Calculated properties

crystal	symmetry	system	functional	remark	result	observed
orthorhombic ordered Ge<sub>0.875</sub>Si<sub>0.125</sub>	Amm2	-	r2SCAN	-	lowest Γ-point phonon frequency excluding acoustic modes (imaginary reported as negative) 64.39 cm⁻¹	-
cubic Ag<sub>2</sub>NiSn	F-43m	under uniaxial strain of -1.5% in the [001] direction	WC	-	DOS within ~0.2 eV of E<sub>F</sub> 0.441 states/eV per atom; mean Fermi velocity ⟨v<sub>F</sub>⟩ 7.588 10⁵ m/s; strain energy per atom 0.242 meV atom⁻¹; applied uniaxial stress (σ > 0 for tension) -0.250 GPa	-
AlInN2	Cm	+0.75% biaxial strain in the (001) plane	PBEsol	doubtful	average electronic part of the relative permittivity 6.226; zero-frequency electronic refractive index (directional average) 2.495	-
rhombohedral Al<sub>4</sub>P<sub>2</sub>AsSb	R3m	-	MACE-MPA-0 (machine-learned potential)	-	arithmetic mean of the Voigt and Reuss shear moduli 34.13 GPa; Young's modulus E in the Hill approximation 89.56 GPa; C<sub>11</sub> 132.3 GPa; C<sub>12</sub> 56.07 GPa; C<sub>13</sub> 49.44 GPa; C<sub>33</sub> 139.9 GPa	-
hexagonal Sc<sub>2</sub>YAlO<sub>6</sub>	P-6m2	-	TPSS	-	computed band gap 3.78 eV	-
β-InSe	P63/mmc	-	PBE+D3(BJ)	-	arithmetic mean of the Voigt and Reuss shear moduli 13.82 GPa; Young's modulus E in the Hill approximation 35.31 GPa; relative energy vs. the R3m polymorph 1.89 meV atom⁻¹; Poisson's ratio (Voigt–Reuss–Hill average) 0.278	-
tetragonal MoSiC<sub>2</sub>	P-4m2	-	PET-MAD-S 1.6 (machine-learned potential)	-	C<sub>44</sub> 61.20 GPa; Poisson's ratio (Voigt–Reuss–Hill average) 0.367; longitudinal sound speed in the polycrystalline material 7.123 km s⁻¹; aggregate shear-wave velocity V<sub>S</sub> 3.264 km s⁻¹; θ<sub>D</sub>^el 482.7 K	-
rhombohedral NaSbF<sub>4</sub>	R-3m	-	HSE06@PBE	-	computed band gap 5.00 eV	-
monoclinic HfZrMo<sub>4</sub>N<sub>6</sub>	C2/m	lattice parameters set to HfZrTi<sub>4</sub>N<sub>6</sub> values	PBEsol	-	⟨d<sub>NN</sub>⟩ 2.094 angstrom; mean distance between the molybdenum site and the 6 closest atoms 2.164 angstrom	-
trigonal ordered Sn<sub>0.125</sub>Si<sub>0.875</sub>C	P3m1	-3% uniaxial deformation along [0001], cell otherwise fixed	PBE+D3	-	strain energy per atom 16.58 meV atom⁻¹; applied uniaxial stress (σ > 0 for tension) -16.31 GPa	-
rhombohedral TiCrCo<sub>2</sub>Sb<sub>2</sub>	R3m	under uniaxial strain of +1% in the [11-20] direction	PBEsol	-	DOS within ~0.2 eV of E<sub>F</sub> 0.561 states/eV per atom; spin polarization near the Fermi level 99.94 %; maximum spin magnetic moment on a single atom 2.442 μ_B; strain energy per atom 0.848 meV atom⁻¹; applied uniaxial stress (σ > 0 for tension) 1.732 GPa	-
beta-H<sub>2</sub>CoO<sub>2</sub>	-	biaxial ε<sub>∥</sub> = -0.8%, (0001) plane	optB88-vdW	doubtful: the average over energy may be far from the value at the Fermi level itself, and can even change the other way	DOS within ~0.2 eV of E<sub>F</sub> 0.936 states/eV per atom	-
hexagonal SiS<sub>2</sub>	P6<sub>3</sub>/mmc	-	LDA	doubtful: it includes the strain energy of another functional's geometry	relative energy vs. the Ibam polymorph 437.6 meV atom⁻¹	-
RuNiCoAl2	I4mm	-	PBE	-	DOS within ~0.2 eV of E<sub>F</sub> 0.746 states/eV per atom; spin polarization near the Fermi level -51.59 %; maximum spin magnetic moment on a single atom 1.738 μ_B	-
MnFeNi6	P4/mmm	-3.6% biaxial strain in the (001) plane	LDA	-	DOS within ~0.2 eV of E<sub>F</sub> 0.923 states/eV per atom; spin polarization near the Fermi level -13.43 %; maximum spin magnetic moment on a single atom 2.820 μ_B	-
orthorhombic ordered AlP<sub>0.25</sub>Sb<sub>0.75</sub>	Pmm2	biaxial ε<sub>∥</sub> = -1%, (001) plane	PBEsol	-	computed minimum direct energy gap 0.575 eV	-
trigonal PtCuAl	P3m1	-	EAM (force field)	doubtful: it relaxed to a cell whose proportions differ from the given one's by over 8%; without LO-TO splitting	ω<sub>max</sub>(Γ) 282 cm⁻¹	-
cubic C	Fd-3m	-	rVV10	-	arithmetic mean of the Voigt and Reuss shear moduli 512.6 GPa; Young's modulus E in the Hill approximation 1098 GPa; C<sub>11</sub> 1042 GPa; C<sub>12</sub> 118.8 GPa; C<sub>44</sub> 549.7 GPa	shear modulus 540 GPa (diamond), Young's modulus 1140 GPa (single crystal, GHz ultrasonic interferometry), C11 1079 GPa (cubic, single crystal), C12 125 GPa (diamond, 300 K), C44 576 GPa (diamond, single crystal, 298 K, adiabatic)
trigonal VSnS<sub>4</sub>	P-3m1	-	LDA	doubtful: it includes the strain energy of another functional's geometry	ΔE<sub>f</sub> -0.66 eV per atom	-
monoclinic Pb<sub>4</sub>ZnS<sub>2</sub>Te<sub>3</sub>	Cm	-	PBE	-	mean distance between the lead site and the 4 closest atoms 3.075 angstrom	-
monoclinic HfWO<sub>4</sub>	P2<sub>1</sub>/c	under uniaxial strain of +1% in the [010] direction	r2SCAN	-	DOS within ~0.4 eV of E<sub>F</sub> 0.549 states/eV per atom	-
gahnite (ZnAl<sub>2</sub>O<sub>4</sub>)	-	-	HSE06	-	computed band gap 5.93 eV	-
La-123 (Ba<sub>2</sub>LaCu<sub>3</sub>O<sub>7</sub>)	-	biaxial ε<sub>∥</sub> = +2%, (001) plane	r2SCAN	-	computed band gap 0.00 eV	-
W2MoSi6	C222	-0.5% uniaxial strain along [001]	optB88-vdW	-	lowest Γ-point phonon frequency excluding acoustic modes (imaginary reported as negative) 145.5 cm⁻¹	-